DFT results

potassium tetrasilicate wadeite / HSEsol / E_f: -2.83 eV per atom [experiment: K2Si4O9 (phase not stated): formation enthalpy = -4315.8 kJ/mol (298 K)]
Cs2AgInCl6 double perovskite in Fm-3m / vdW-DF3-opt2 / E_f: -1.59 eV per atom
Co2MnSn in Fm-3m / revPBE+D3 / E_f: -0.17 eV per atom [experiment: formation enthalpy = -62.41 kJ/mol (powder, 298 K, high-temperature direct synthesis calorimetry)]
NaBaP3O9 in P212121 / LAK / E_f: -2.64 eV per atom
Cs2SnI6 in Fm-3m / r2SCAN / E_f: -1.08 eV per atom
Cs2ZnGe3S8 in P21/c / PBE / E_f: -0.74 eV per atom
Ba2B6O9(OH)4 in P21 / PBEsol / E_f: -2.35 eV per atom
defect stannite HgIn2Te4 / revPBE+D3 / E_f: -0.21 eV per atom
η-AuSn4 in Ccce / optB88-vdW / E_f: -0.07 eV per atom [experiment: AuSn4 (η, Aea2): formation enthalpy = -38.7 kJ/mol (273 K)]
pyrite FeS2 in Pa-3 / MS2 / E_f: -0.68 eV per atom [experiment: formation enthalpy = -0.6156 eV/atom (pyrite, 298 K)]
AuCu3-type LaPd3 / r2SCAN+D3 / E_f: -0.82 eV per atom
Li2SiO3 (lithium metasilicate) in Cmc21 / r2SCAN+D3 / E_f: -2.78 eV per atom [experiment: formation enthalpy = -1648.1 kJ/mol (298 K)]